Benchmark for GdRu4Sn6 (I-42m)

Lattice constant a: calculated: PBEsol 6.83 Å; PBE+U 6.921 Å | lab: 6.852 Å (X-ray diffraction)
Lattice constant c: calculated: PBEsol 9.765 Å; PBE+U 9.895 Å | lab: 9.776 Å (X-ray diffraction)